Calculated properties

r2SCAN-L predicts that Fe₂Au₃Ge in P6₃/mmc, #194 has an electronic DOS in a window of about ±0.4 eV centered on the Fermi energy of 0.735 states/eV per atom, a spin polarization near the Fermi level of -58.23 % and a maximum local spin moment of 3.105 Bohr magnetons.

r2SCAN gives YAgAl in P6̄m2, #187 a bulk modulus B of 79 GPa.

BEEF-vdW predicts that Mg₂Ni₂Al in Immm, #71 has an electronic DOS in a window of about ±0.2 eV centered on the Fermi energy of 0.457 states/eV per atom.

r2SCAN+D3(BJ) gives Ca₂IrO₄ in I4/mmm, #139 a volume per atom of 12.6 Å^3/atom. When Ca2IrO4 (P-62m) is measured, the volume is 11.70 Å³/atom (diffraction).

PBEsol+DMFT predicts that WTi₂O₆ in C2, #5 has a largest persistent d-electron local moment in the paramagnet of 0.145 Bohr magnetons, a largest equal-time local magnetic moment of any d shell of 1.251 Bohr magnetons and a ratio of the quasiparticle effective mass to the band mass of 1.093.

MACE-MPA-0 (machine-learned potential) gives Cd₂Ge₃O₈ in C2/m, #12 a volume per atom of 11.9 Å^3/atom.

HSE12 gives Fe2ZnAl in I4/mmm (spins ferromagnetic) an electronic DOS in a window of about ±0.4 eV centered on the Fermi energy of 0.263 states/eV per atom, a spin polarization near the Fermi level of -16.21 % and a maximum local spin moment of 3.021 Bohr magnetons.

r2SCAN+D3(BJ) predicts that C5H5NTe3 in P-1 has a conduction-band effective mass of 1.11 mₑ.